DFT results

Compound  Space group  Method  Atomic volume [Å^3/atom]  experimental value
CsPd2Sb  Pmmn, #59  r2SCAN meta-GGA  29.6  -
DyAsO4  I41/amd  r²SCANh  13.0  volume = 13.10 Å³/atom (diffraction)